| Crystal | Space group | Case | experimental value | Theory | Remark | Magnetization M [μ_B/atom] |
|---|---|---|---|---|---|---|
| monoclinic MnCaCsCl₆ (100) | C2 | 13.8 Å thick layer | - | DFT-PBEsol | - | 0.44 |
| Rh4Ni5 | - | (100) film, about 8 Å thick ({110} on the underlying cubic axes), with Pt for the outermost Ni | - | DFT-r2SCAN | - | 0.96 |
| hexagonal CoO | P6₃mc | - | - | TASK | not the ground state | 1.50 |
| orthorhombic Ta₂CuO₆ (100) | Imm2 | 11.3 Å thick layer | - | HSEsol | - | 0.11 |
| rhombohedral Al₂Cr₂V₃ (112̄0) | R3̄m | 10.5 Å thick layer | - | DFT-r2SCAN | doubtful | 0.10 |
| Mn3CrPt12 | Im-3m | - | - | DFT (LDA) | - | 0.91 |
| B1 NpS (001) | - | 8.1 Å thick layer | - | DFT-r2SCAN | - | 2.09 |
| hexagonal Co₇Fe (112̄0) | P6̄m2 | 6.1 Å thick layer | - | HISS | - | 2.12 |
| orthorhombic NiYbC₂ | Amm2 | - | - | DFT-PBEsol | - | 0.03 |
| tetragonal Fe₃RuTi₄ (110) | P4/mmm | 6.3 Å thick layer | - | DFT-r2SCAN | doubtful | 0.31 |
| tetragonal PdRhFe (110) | P4/nmm | 7.6 Å thick layer | - | HSE12 | - | 1.66 |
| tetragonal Al₄Ru₅Mn (110) | P4/mmm | 4.2 Å thick layer | - | DFT (LDA) | - | 0.35 |
| tetragonal Ga₂TiHf₂ | P4/mbm | - | - | DFT-r2SCAN | - | 0.42 |
| tetragonal TiErGe | P4/nmm | - | saturation moment per atom 2.767 μB (polycrystal, in a saturating field, 2 K, magnetisation isotherm up to 7 T) | WC | - | 0.92 |
| tetragonal Ni₈Nb (100) | I4/mmm | 3.7 Å thick layer | - | DFT-r2SCAN | - | 0.52 |
| D019 GaFe₃ | P6₃/mmc | - | - | GAM | - | 1.81 |
| tetragonal CuFeHf₂ | P4/mmm | - | - | DFT-PBEsol | - | 0.03 |
| monoclinic FeCsI₃ | C2/m | - | - | DFT-r2SCAN | - | 0.80 |
| orthorhombic HfFe₂Si₂ | Pbcm | - | - | DFT-HSE06 | - | 0.61 |
| BaFe2Si2 | I4/mmm | (101) surface, 15.2 Å film | - | DFT-PBEsol | - | 0.34 |
| TaRu2Ge | - | (100) film, about 8 Å thick (on the ordered crystal's own axes), with Fe for the outermost Ru | - | DFT-HSE06 | - | 0.54 |
| monoclinic MnCO₃ (010) | P2/c | 14.3 Å thick layer | - | MS-B86bl | not the ground state | 1.00 |
| orthorhombic NiPt₄Fe₅ (110) | Pmmm | 8.6 Å thick layer | - | optPBE-vdW | - | 1.66 |
| Mg2TiAu3 | P4/mmm | - | - | DFT-HSE06 | - | 0.22 |